With AM05, we obtain for MgCo2Zn3Sn2 (P3m1) a density of electronic states g(E) within roughly 0.4 eV on either side of the Fermi level of 0.487 states/eV per atom. With PET-OMat-S (machine-learned potential), we obtain for Ni2Sn3 (P-3m1) an enthalpy of formation of -0.06 eV/atom. Calculations on PdPtNi2Ge2 (P2_1/m) (superlattice period 2 + 2) with r²SCAN yield an average distance d_avg from Pd to the 13 nearest atoms of 2.840 Å and an average distance d_avg from Pt to the 13 nearest atoms of 2.844 Å. With HSE06, we obtain for magnesium selenide (MgSe) (P4_2/mnm) a cell volume per atom of 27.4 Å³/atom. Calculations on ScInN2 (Cmmm) (superlattice period 1 + 1) with B1WC yield a theoretical E_g of 2.50 eV. Calculations on Ru3AsP (P3m1) (superlattice period 3 + 3) with r²SCAN yield a cell volume per atom of 14.5 Å³/atom. With r²SCAN, we obtain for NbNi2 (Immm) an enthalpy of formation of -0.22 eV/atom. With EAM (force field), we obtain for Co2Ni3Pt3Al4 (Pc) (superlattice period 2 + 2) (remark: doubtful: it relaxed to a cell whose proportions differ from the given one's by over 8%) a cell volume per atom of 13.4 Å³/atom. With WC, we obtain for ZrTiGe2 (Pmma) a cell volume per atom of 17.5 Å³/atom. Calculations on La2FeRuGe2 (P-4m2) (superlattice period 1 + 1) with PBEsol+DMFT yield a largest local d moment surviving at long times in the paramagnet of 0.555 μB, a maximum equal-time d-shell moment of 1.860 μB and a quasiparticle mass enhancement factor m*/m_b of 1.294. Calculations on Ag4InGa (C2/m) (superlattice period 2 + 2) with PBEsol yield a B_0 of 99 GPa. With MACE-MPA-0+D3(BJ) (machine-learned potential), we obtain for CsGdSeS (P2/c) (superlattice period 2 + 2) a cell volume per atom of 30.8 Å³/atom. With r²SCAN, we obtain for La2NiPtCu4 (Pm) (1 + 1 superlattice) an enthalpy of formation of -0.37 eV/atom. Calculations on WV4Al (F-43m) with HSE06 yield an enthalpy of formation of 0.00 eV/atom. Calculations on alpha-VIr (Cmmm) with PET-OMat-S (machine-learned potential) yield a cell volume per atom of 13.8 Å³/atom. In the lab, VIr (Cmmm) shows a volume of 13.67 Å³/atom (diffraction). With PET-MAD-S 1.6 (machine-learned potential), we obtain for SrPt2SnSi (P4/nmm) an enthalpy of formation of -0.93 eV/atom.